DFT results

We ran PBEsol on the (100) surface plane of ScPd₂In₇ intermetallic (space group I4/mmm) (4.5 Å thick layer) and found that its surface energy σ is 0.9 J m⁻². When I_S in 1T-tantalum disulfide (25% I substitution) is calculated with HSE06, the mean density of states in a window of roughly ±0.4 eV centred on EF is 0.418 states/eV per atom. We ran PBEsol on magnesium selenide (space group I4̄3m) and found that its bulk modulus B0 is 35 GPa. Measurements on MgSe (Fm-3m) find a bulk modulus of 62.8 GPa (powder, energy-dispersive X-ray diffraction under pressure). When V₆RhNi intermetallic (space group Pm3̄) is calculated with PBEsol, the ΔHf is -0.3 eV atom⁻¹. When the (100) surface plane of MgCoGe (magnesium cobalt germanide) (space group P4/nmm) (17.3 Å thick layer) is calculated with PBEsol, the work function is 4.3 eV. We ran rVV10 on a sheet of SbAsTe3 (space group Pnma) (1 layer) and found that its VBM depth below vacuum is 5.1 eV. When the (100) surface plane of CsKS (cesium potassium sulfide) (space group P4/nmm) (7.6 Å thick layer) is calculated with LDA, the VBM depth below vacuum is 3.1 eV. When TaNbCSe₂ (space group Cm) is calculated with HSE06+D3(BJ), the mean atomic volume is 16 Å^3/atom. When Cr_V in a sheet of VPdTe₄ (vanadium palladium telluride) (substitution level 1/6) is calculated with HSE06 (remark: doubtful), the work function is 4.6 eV. When V_Ge (q = 0) (site 3 of 5) in Sn₂Ge₅Si (space group Pmm2) (calculated in a cell of 32 atoms) is calculated with r2SCAN, the calculated energy gap between occupied and unoccupied states is 0.000 eV. When Ir_Mg (q = 0) in Mg₃Y₃IrCuZn (space group P3) (calculated in a cell of 27 atoms) is calculated with HSE06, the mean density of states in a window of roughly ±0.4 eV centred on EF is 0.615 states/eV per atom. When V_Si (q = 0) in Lu₅Si₃ (lutetium silicide) (space group P6₃/mcm) (calculated in a cell of 32 atoms) is calculated with HLE17, the mean density of states in a window of roughly ±0.4 eV centred on EF is 0.532 states/eV per atom. When V_O (q = 0) (next to 2 Ir and 1 Ti) in TiIrO₄ (titanium iridium oxide) (space group Pmn2₁) (relative to the pure elements, supercell of 48 atoms) is calculated with SevenNet-0 (machine-learned potential), the formation energy E_f is 2.4 eV. We ran r²SCAN+D4 on a neutral S-on-Se antisite in Sb4SSeTe4 (space group R3m) (40-atom cell) and found that its calculated energy gap between occupied and unoccupied states is 0.160 eV. We ran PBEsol on a neutral Ir vacancy (13-fold site) in Ti2Ir6B (space group P4/mmm) (36-atom cell) and found that its mean density of states in a window of roughly ±0.4 eV centred on EF is 0.406 states/eV per atom. When Au_Zn in Ti₂ZnSb₃ (titanium zinc antimonide) (space group P4̄m2) (substitution level 1/4) is calculated with PBEsol, the ΔE_sub is 0.1 eV. When a nanosheet of In₄S₃Se₃ (space group Pm) (thickness 1 layer) is calculated with PET-OMat-S+D3(BJ) (machine-learned potential), the ΔHf is -0.5 eV atom⁻¹. When a neutral Ga vacancy (site 3 of 3) in Nb2Ga3Al3 (space group P-4m2) (32-atom cell) is calculated with HSE06, the calculated energy gap between occupied and unoccupied states is 0.000 eV. We ran BEEF-vdW on Co₃Si (cobalt silicide) (space group Cmcm) and found that its magnetic moment per atom is 0.7 μ_B/atom. When RbKLi₂Se₂ (rubidium potassium lithium selenide) (space group P4mm) is calculated with r2SCAN, the lattice parameter a is 4.553 Å and the c is 7.404 Å. When Hg substituting for In in RhCu2In (space group P4/mmm) (1 in 8) is calculated with LDA (remark: doubtful: it includes the strain energy of another functional's geometry), the ΔE_sub is 0.2 eV. When the (010) surface of Ba3In4Ge2 (space group C2/m) (9.5 Å film) is calculated with HISS, the work function is 3.5 eV. When Ca₂Pt₄NiGe₃ (calcium platinum nickel germanide) (space group P4̄m2) is calculated with optB88-vdW, the mean density of states in a window of roughly ±0.4 eV centred on EF is 0.636 states/eV per atom. We ran PBEsol+SOC on Ru substituting for In in InNbO4 (space group P2/c) (1 in 4) and found that its total magnetic moment per cell is 0.971 μ_B, its highest spin magnetic moment among all atomic sites is 0.746 μ_B and its maximum absolute site-resolved orbital moment m_orb is 0.235 μ_B. We ran PBEsol on Fr₅Br₂I₃ (space group C2/m) and found that its mean atomic volume is 55 Å^3/atom. When the (101̄0) surface plane of Ca₂MgS₃ (calcium magnesium sulfide) (space group P3̄m1) (10.1 Å thick layer) is calculated with HSE06, the VBM depth below vacuum is 5.7 eV. When CsTlK2S2 (space group Pmn21) is calculated with SCAN, the ΔHf is -1.1 eV atom⁻¹. When KNa₂VO₄ (potassium sodium vanadium oxide) (space group I4̄2m) is calculated with vdW-DF-cx, the calculated lowest direct band-gap energy E_dir is 4.071 eV. We ran PET-MAD-S 1.6 (machine-learned potential) on Au₂Cu₂Sn₃Bi intermetallic (space group P3m1) and found that its bulk modulus B0 is 83 GPa. We ran mBEEF on Sc10TaGe5 (space group Amm2) (middle pair) (remark: doubtful: it includes the strain energy of another functional's geometry) and found that its pairwise interaction energy ΔE_int (positive = repulsive) is 0.186 eV. We ran r2SCAN on MoRu4Co (space group P-6m2) and found that its mean density of states in a window of roughly ±0.2 eV centred on EF is 0.884 states/eV per atom, its DOS spin polarization near EF is -2.41 % and its highest spin magnetic moment among all atomic sites is 1.811 μ_B. When Bi substituting for Cd in Cd2MnSbO6 (space group C2/m) (1 in 8) is calculated with PBEsol (remark: not the ground state), the total magnetic moment per cell is 17 μ_B and the highest spin magnetic moment among all atomic sites is 3.554 μ_B.